Calculated properties

crystal; symmetry; system; theory; remark; result; experimental value
trigonal ordered MoZrS2.5Te1.5; P3m1, #156; on the lattice of Mo2W2S5Te3; rVV10; -; calculated band gap Eg 0.0 eV; -
tetragonal LiAg2TaSe4; I-4, #82; -4.5% uniaxial strain along [100], other dimensions held; HSE06 hybrid DFT; -; "calculated minimum vertical band gap 2.495 eV; strain-induced change in total energy 8.439 meV/atom; σ_uniaxial (tensile > 0) -2.371 GPa"; -
tetragonal ordered ScHf2.5Zr0.5N4; I4/mmm, #139; at 4 GPa; DFT (PBEsol); -; cell volume per atom 11 Å³ per atom; -
wurtzite gallium monophosphide; -; +1.5% shear strain between [1-100] and [0001]; r2SCAN meta-GGA; -; calculated band gap Eg 1.7 eV; GaP (P63mc): band gap 2.19 eV (nanostructure, film, 10 K, photoluminescence excitation)
Ta2Mn3Al; Cmmm; -; PET-OMat-S (machine-learned potential); -; E_form -0.3 eV atom⁻¹; -
Ti3GaC; Pm-3m; -; SevenNet-l3i5 (machine-learned potential); -; E_form -0.7 eV atom⁻¹; -
orthorhombic TaV2Si6; C222, #21; -; LDA+SOC; -; DOS within ~0.2 eV of EF 0.484 states/eV per atom; -
CO2; Pbcn; at 1 GPa; r2SCAN+D4; doubtful; hole effective mass (harmonic mean over directions) 3.029 mₑ; -
Rb2CdSnTe4; I-42m; -; r2SCAN meta-GGA; -; calculated minimum vertical band gap 1.409 eV; -
D019 Fe3Ga; P63/mmc; -; GAM; -; "DOS within ~0.2 eV of EF 1.000 states/eV per atom; electron spin polarization in an energy window around EF -62.36 %; largest single-site spin moment (m_max) 2.659 μ_B"; Fe3Ga (Fm-3m): ordered moment 1.5 μB (for Fe, 298 K, site A)
tetragonal elemental sulfur (S); P41212, #92; at 4 GPa; rev-vdW-DF2; -; cell volume per atom 19 Å³ per atom; S (Fddd) at ambient pressure: volume 26.15 Å³/atom (293 K, diffraction)
triclinic C4N5S3; P-1, #2; at 2 GPa; r2SCAN+D3(BJ); -; "cell length a 4.017 Å; cell length b 8.182 Å; unit-cell parameter c 9.623 Å; D_calc 2.399 g/cm³; average nearest-neighbour interatomic distance 1.426 Å; d_min(N–first shell) 1.322 Å"; C4N5S3 (P-1): a = 4.446, b = 8.407, c = 9.671 Å (single crystal, 293 K, single-crystal X-ray diffraction, on the paper's own axes)
tetragonal MgMnCoPt; P-42m, #111; +2% biaxial strain in the (100) plane, other dimensions held; r2SCAN meta-GGA; -; "DOS within ~0.4 eV of EF 0.646 states/eV per atom; electron spin polarization in an energy window around EF -41.86 %; largest single-site spin moment (m_max) 3.819 μ_B; strain-induced change in total energy 9.157 meV/atom; mean in-plane stress (negative in compression) 4.862 GPa"; -
tetragonal Sr2WO4; I4/mmm, #139; -; MACE-MPA-0 (machine-learned potential); without LO-TO splitting; top zone-centre optical mode 575 cm-1; -
trigonal Ni4In3Sn2Sb; P3m1, #156; -; DFT (PBEsol); -; DOS within ~0.2 eV of EF 0.388 states/eV per atom; -
tetragonal Mn2HgGa; P4/mmm, #123; -; DFT (PBEsol); -; "DOS within ~0.2 eV of EF 0.630 states/eV per atom; Fermi-surface average of vF 3.592 10⁵ m/s; electron spin polarization in an energy window around EF -28.32 %; largest single-site spin moment (m_max) 2.831 μ_B"; -
tetragonal ZrNi4S4; I-42m, #121; -; r2SCAN meta-GGA; -; incompressibility 108 GPa; -
hexagonal Mg3La3NiPd2; P-62m, #189; +2% biaxial strain in the (10-10) plane; MACE-MPA-0 (machine-learned potential); -; "strain-induced change in total energy 4.766 meV/atom; mean in-plane stress (negative in compression) 1.541 GPa"; -
Rb2MnI6; Fm-3m; -; vdW-DF2; doubtful: it includes the strain energy of another functional's geometry; E_form -1.3 eV atom⁻¹; -
tetragonal ordered Al2Sn0.5Si0.5Te; I-4, #82; +2% biaxial strain in the (001) plane, other dimensions held; SOGGA11-X; -; calculated minimum vertical band gap 3.140 eV; -
trigonal LaLuCu2Ni2; P-3m1, #164; -; r2SCAN meta-GGA; -; "D_calc 8.526 g/cm³; average nearest-neighbour interatomic distance 2.595 Å; cell length a 4.136 Å; unit-cell parameter c 7.341 Å; avg. NN distance at the Lu site (12 neighbors) 2.869 Å"; -
trigonal BaMoAsO6; P-31c, #163; -; DFT (PBEsol); doubtful; cell volume per atom 14 Å³ per atom; -
hexagonal Ru9Al; P-6m2, #187; -0.5% biaxial strain in the (11-20) plane; GFN1-xTB (tight binding); -; "strain-induced change in total energy 0.726 meV/atom; mean in-plane stress (negative in compression) -2.085 GPa"; -
rhombohedral Mg2Cd5Se2Te5; R3m, #160; -; PET-OMat-S (machine-learned potential); -; E_form -0.6 eV atom⁻¹; -